{"formula": "YCuIn₅", "sg": "P4/mmm", "case": "neutral In-on-Y antisite, 28-site supercell, all Δμ = 0 relative to the elemental phases", "xc": "N12", "remark": "doubtful: it includes the strain energy of another functional's geometry", "E_form [eV]": 2.20}
{"formula": "trimanganese silicide", "sg": "Pmmn", "xc": "HISS", "electronic DOS in a window of about ±0.2 eV centered on the Fermi energy [states/eV per atom]": 0.233, "DOS spin polarization near E_F [%]": 30.77, "maximum atom-resolved spin moment [μB]": 3.624, "experiment": "Mn3Si (Fm-3m): ordered moment 0.19 μB (single crystal, for Mn, single-crystal neutron diffraction)"}
{"formula": "(112̄0)-oriented MgZnS₂ surface", "sg": "P3m1", "case": "d_slab = 9.7 Å", "xc": "r²SCAN+rVV10", "conduction band minimum below the vacuum level [eV]": 3.09}
{"formula": "Zr₂CoNi₃Si₄", "sg": "P4̄m2", "case": "neutral Co-on-Zr antisite, 40-site supercell, all Δμ = 0 relative to the elemental phases", "xc": "DFT-LDA", "remark": "doubtful: it includes the strain energy of another functional's geometry", "E_form [eV]": 4.26}
{"formula": "(100)-oriented SrGeV₂O₈ surface", "sg": "C2/m", "case": "d_slab = 8.4 Å", "xc": "r2SCAN meta-GGA", "calculated E_gap [eV]": 1.23}
{"formula": "Pb₄Sn₄S₄Te₃Se", "sg": "Cm", "xc": "PET-OMat-S (machine-learned potential)", "remark": "doubtful: the cell and its end members may not have kept one structure", "mixing enthalpy with respect to R3̄m PbSnSSe and R3̄m PbSnSTe [meV per atom]": 1.740}
{"formula": "Rb₁₀CuAuO₄Te₂", "sg": "I4/mmm", "xc": "DFT (PBEsol)", "strong optical absorption onset E_onset at 10 μm⁻¹ [eV]": 2.680, "reflectance R at λ = 589 nm [%]": 14.43, "n at 589 nm": 2.224, "extinction coefficient k at 589 nm": 0.042, "n at 193 nm": 1.130, "extinction coefficient k at 193 nm": 1.083}
{"formula": "Eu4Zn7CuGa8", "sg": "I-42m", "xc": "r2SCAN meta-GGA", "remark": "not the ground state", "atomic volume [Å^3/atom]": 19.0}